DFT results

crystal  symmetry  system  functional  remark  volume [Å³/atom]  experiment
D022 vanadium trialuminide  -  -  HSE06 hybrid DFT  -  14.4  -
hexagonal Fe3Ni3SbAs2  P-62m  -  DFT (PBEsol)  not the ground state  13.0  -
tetragonal Y2HfIn3  P4/mmm  -  r²SCAN+SOC  -  24.3  -
orthorhombic Pd3Cu2Ge  Cmmm  -3% uniaxial strain along [010]  PET-MAD-S 1.6 (machine-learned potential)  -  13.6  -
rhombohedral B4PAsSb2  R3m  -1% uniaxial strain along [11-20]  DFT (PBEsol)  -  15.0  -
3R-copper indium oxide  -  -  DFT (PBEsol)  -  13.6  volume 13.60 Å³/atom (diffraction)
trigonal TaCrC  P3m1  -0.75% biaxial strain in the (11-20) plane  r2SCAN meta-GGA  -  11.7  -
orthorhombic Na2InGaH4  Amm2  +2.4% uniaxial strain along [001]  r2SCAN meta-GGA  -  16.4  -